DFT results

compound & space group & case & functional & remark & result & experimental value \\
\hline
CdZnTe2 & P3m1 & In substituting for Cd (site 1 of 2), 1 in 8 & DFT-PBEsol & - & theoretical max. energy gap near E$_F$ 0.555 eV; theoretical energy gap between occupied and unoccupied states 0.000 eV & - \\
Ba$_2$YNbO$_6$ & No. 225 & neutral vacant barium site, 30-atom supercell & DFT-PBE & doubtful: the moment doesn't fit the electron count, so bands are partly filled on this k-mesh & theoretical max. energy gap near E$_F$ 2.957 eV; theoretical energy gap between occupied and unoccupied states 0.000 eV & undoped Ba2YNbO6 (Fm-3m): band gap 3.8 eV (powder, diffuse reflectance) \\
In$_2$Ga$_5$P$_7$ & No. 44 & lead-for-indium substitution, 1 of 4 replaced & rVV10 & - & theoretical max. energy gap near E$_F$ 0.437 eV; theoretical energy gap between occupied and unoccupied states 0.000 eV & - \\
1T-HfS$_2$ & - & at a (0001) biaxial strain of +3% & PBE+D3(BJ) & - & theoretical max. energy gap near E$_F$ 1.056 eV; theoretical energy gap between occupied and unoccupied states 1.056 eV & unstrained HfS2 (P-3m1): band gap 1.9 eV \\
In$_3$P$_2$As & No. 156 & silicon-for-phosphorus substitution (site 2 of 2), 1 of 8 replaced & r²SCAN+D4 & - & theoretical max. energy gap near E$_F$ 0.589 eV; theoretical energy gap between occupied and unoccupied states 0.000 eV & - \\
4H-SiC & - & - & DFT (LDA) & - & theoretical max. energy gap near E$_F$ 2.273 eV; theoretical energy gap between occupied and unoccupied states 2.273 eV & band gap 3.2 eV (4H, indirect) \\
t-HfO$_2$ & - & silicon-for-hafnium substitution, 25% Si-doped, under +3% (001) epitaxial strain & DFT-PBE & - & theoretical max. energy gap near E$_F$ 3.928 eV; theoretical energy gap between occupied and unoccupied states 3.928 eV & undoped HfO2 (phase not stated): band gap 5.9 eV \\
SiPCl & No. 1 & - & DFT (LDA) & - & theoretical max. energy gap near E$_F$ 0.496 eV; theoretical energy gap between occupied and unoccupied states 0.496 eV & - \\
K$_2$NiO$_2$ & No. 139 & at a (001) biaxial strain of -1% & r²SCAN+rVV10 & - & theoretical max. energy gap near E$_F$ 1.519 eV; theoretical energy gap between occupied and unoccupied states 1.519 eV & - \\
InGaAlP$_3$ & No. 156 & ε$_{biaxial}$ = +1%, strain plane (0001) in the ordered-cell basis & r²SCAN0 & - & theoretical max. energy gap near E$_F$ 2.850 eV; theoretical energy gap between occupied and unoccupied states 2.850 eV & - \\
pyrite-type ZnSe$_2$ & - & sulfur-for-selenium substitution, 1 of 16 replaced & DFT-PBEsol & - & theoretical max. energy gap near E$_F$ 0.718 eV; theoretical energy gap between occupied and unoccupied states 0.718 eV & - \\
cubic BP & - & neutral vacant phosphorus site, 54-atom supercell & DFT-HSE06 & doubtful: the moment doesn't fit the electron count, so bands are partly filled on this k-mesh & theoretical max. energy gap near E$_F$ 0.587 eV; theoretical energy gap between occupied and unoccupied states 0.000 eV; total spin moment m$_s$ of the cell 0.750 μB; maximum local spin moment 0.070 μB & undoped BP (F-43m): band gap 2.0 eV (298 K) \\
GaN & - & neutral fluorine interstitial, 36-atom supercell & DFT-PBE & - & theoretical max. energy gap near E$_F$ 1.801 eV; theoretical energy gap between occupied and unoccupied states 0.000 eV & undoped GaN (wurtzite, P63mc): band gap 3.4 eV (at Γ) \\
SiGe & No. 119 & carbon-for-germanium substitution (next to 2 Ge and 2 Si), -0.8% (001) epitaxial strain, dopant fraction 1/15 & optB88-vdW & - & theoretical max. energy gap near E$_F$ 0.576 eV; theoretical energy gap between occupied and unoccupied states 0.576 eV & Si0.5Ge0.5 (alloy, amorphous): optical gap 1.43 eV (film, hydrogenated a-Si,Ge:H, about 50 at.% Ge, magnetron sputtered, Tauc plot) \\
MnAl$_2$Te$_4$ & No. 121 & lead-for-aluminum substitution, 1 of 8 replaced & DFT-PBE & - & theoretical max. energy gap near E$_F$ 0.292 eV; theoretical energy gap between occupied and unoccupied states 0.000 eV & - \\
SiCO4 & C2221 & Ga substituting for C, 1 in 4 & SCAN & - & theoretical max. energy gap near E$_F$ 6.480 eV; theoretical energy gap between occupied and unoccupied states 0.000 eV & - \\